Benchmark for ordered inverse spinel Mg2TiO4

Lattice constant a. Calculations give 5.969 Å with HSE, 5.92 Å with DFT-LDA and 5.974 Å with r²SCAN. In the lab it is 5.974 Å (tetragonal qandilite, low-temperature form synthesized at 773 K).

Lattice constant c. Calculations give 8.392 Å with r²SCAN, 8.389 Å with HSE and 8.303 Å with DFT-LDA. Experiment gives 8.414 Å (powder diffraction), 8.416 Å (powder XRD) and 8.412 Å (tetragonal).

Density. Calculations give 3.57 g/cm³ with HSE, 3.58 g/cm³ with r²SCANh, 3.55 g/cm³ with GGA-PBEsol, 3.57 g/cm³ with PBE0, 3.54 g/cm³ with r²SCAN+U, 3.55 g/cm³ with r²SCAN, 3.663 g/cm³ with DFT-LDA and 3.58 g/cm³ with r²SCAN+rVV10. Measurements give 3.52 g/cm³ (tetragonal).